Formula & Symmetry & System & Functional & Volume [Å³ per atom] & experiment \\
\hline
W & Pm-3n & (110) plane strained biaxially by -2.4% & MACE-MPA-0 (machine-learned potential) & 15.9 & unstrained W (Pm-3n): volume = 16.42 Å³/atom (diffraction) \\
O6 Si2 Zr1 & P-31m & - & OFR2 & 9.5 & - \\
magnesium gallium selenide (MgGa$_2$Se$_4$) & I-42m & - & PET-MAD-S 1.6 (machine-learned potential) & 25.3 & - \\
intermetallic NbVRu & Cm & - & DFT-PBEsol & 14.6 & - \\
barium bismuth tantalum oxide (Ba$_2$BiTaO$_6$) & C2/m & - & DFT (r2SCAN) & 15.8 & - \\
LiCuGa2S4 & I-4 & - & DFT (r2SCAN) & 19.2 & - \\
intermetallic MgMoCu$_2$ & P4/mmm & - & PET-OMAD-S (machine-learned potential) & 13.8 & - \\
RbLi5Bi2 & P3m1 & - & DFT-PBEsol & 26.7 & - \\
lithium chloride (LiCl) & F-43m & - & PBEsol+SOC & 20.1 & LiCl (Fm-3m): volume = 17.00 Å³/atom (diffraction) \\
N2 Nb2 O1 S1 & P-1 & - & DFT (LDA) & 11.8 & - \\
vanadium aluminum germanide (V$_6$AlGe) & Pm-3 & - & hybrid DFT (HSE06) & 13.3 & - \\
intermetallic Ti$_2$TaMo$_3$ & P2/m & - & DFT (LDA) & 15.3 & - \\
chalcopyrite LiInTe$_2$ & - & (110) plane strained biaxially by +0.8% & DFT-PBEsol & 32.7 & - \\
Ge2 Si3 & Imma & - & GFN1-xTB (tight binding) & 22.9 & - \\
yttrium silicide (YSi$_2$) & Fddd & - & BEEF-vdW & 19.1 & YSi2 (P6/mmm): volume = 17.53 Å³/atom (diffraction) \\
yttrium scandium indium nitride (Y$_3$Sc$_2$InN$_6$) & C2/m & - & PET-MAD-S 1.6 (machine-learned potential) & 13.3 & - \\
vanadium palladium nitride (V$_2$PdN) & R3m & - & hybrid DFT (HSE06) & 11.3 & - \\
InF & P4/nmm & - & vdW-DF-cx & 19.7 & - \\
intermetallic ErNbAl$_4$ & F-43m & - & MACE-MPA-0 (machine-learned potential) & 17.8 & - \\
TaRu5Si4 & P4/mmm & -1.5% biaxial strain in the (110) plane & DFT (r2SCAN) & 12.8 & - \\
intermetallic MoPd$_2$ & R-3m & - & DFT (r2SCAN) & 15.1 & - \\
calcium zinc oxide (CaZn$_3$O$_4$) & Amm2 & - & DFT (r2SCAN) & 13.7 & - \\
intermetallic CsRb$_3$Mg$_4$Bi$_4$ & I4mm & - & MACE-MPA-0 (machine-learned potential) & 37.7 & - \\
Nb3Mo2 & I4/mmm & - & PET-OMAD-S (machine-learned potential) & 16.5 & - \\
intermetallic NiCuIn$_4$ & P4/mmm & - & TM & 19.6 & - \\
ordered Rb0.5K1.5Se & P-4m2 & - & PET-OMAD-S (machine-learned potential) & 38.1 & - \\
scandium indium nitride (ScInN$_2$) & I4$_1$/amd & - & DFT-PBEsol & 11.9 & - \\
Sr2Sc2O5 & C2/m & - & DFT (r2SCAN) & 14.0 & - \\
N1 O2 Ti1 Y1 & I2$_1$2$_1$2$_1$ & - & DFT (r2SCAN) & 11.5 & - \\
indium gallium aluminum arsenide (InGa$_2$AlAs$_4$) & I-42m & - & SevenNet-0 (machine-learned potential) & 25.1 & - \\
intermetallic AgPt$_3$ & Pmmm & - & DFT (r2SCAN) & 15.7 & AgPt3 (Pm-3m): volume = 14.83 Å³/atom (diffraction) \\
monoclinic BaBiO$_3$ & C2/m & (001) plane strained biaxially by +1% & DFT (r2SCAN) & 16.8 & unstrained BaBiO3 (C2/m): volume = 16.42 Å³/atom (diffraction) \\